According to DFT-PBEsol, KNa3In2Al2 [P-4m2] has a near-Fermi-level density of states (DOS, window half-width ≈ 0.2 eV) of 0.198 states/eV per atom.
At the HSE06@PBE level, a two-dimensional (2D) nanosheet of BiSbS<sub>3</sub> (-1.5% in-plane uniaxial strain perpendicular to the shortest lattice vector) (remark: doubtful) shows an ionization energy of 6.29 eV.
At the DFT-PBE level, LiAg<sub>2</sub>Cd [Fm-3m] shows a near-Fermi-level density of states (DOS, window half-width ≈ 0.2 eV) of 0.320 states/eV per atom and an average Fermi velocity of 11.33 10⁵ m/s.
According to PET-MAD-S 1.6 (machine-learned potential), Mg<sub>2</sub>AsCl [R3m] has a formation energy per atom of -1.03 eV atom⁻¹.
According to rev-vdW-DF2, FeTe [Cmme] ((001) in-plane biaxial strain of +2.4%) has an atomic volume of 22.5 Å³/atom. When unstrained FeTe (P63/mmc) is measured, the volume is 17.67 Å³/atom (diffraction).
According to MACE-MPA-0 (machine-learned potential), Ba<sub>4</sub>Ti<sub>3</sub>O<sub>10</sub> [Cmce] ([010] axis strained by +2.4%, remaining dimensions unchanged) has a ΔE vs. the undeformed cell of 4.782 meV per atom and a uniaxial stress (+ tensile, − compressive) of 4.275 GPa.
At the GW (G0W0@PBE) level, Na<sub>2</sub>S [P6<sub>3</sub>/mmc] shows a calculated minimum direct band gap of 3.150 eV.
At the HSE06@PBE level, Sn3GeO8 [C2/m] (-4.5% uniaxial strain along [100], other dimensions held) shows a calculated band gap E<sub>g</sub> of 2.79 eV.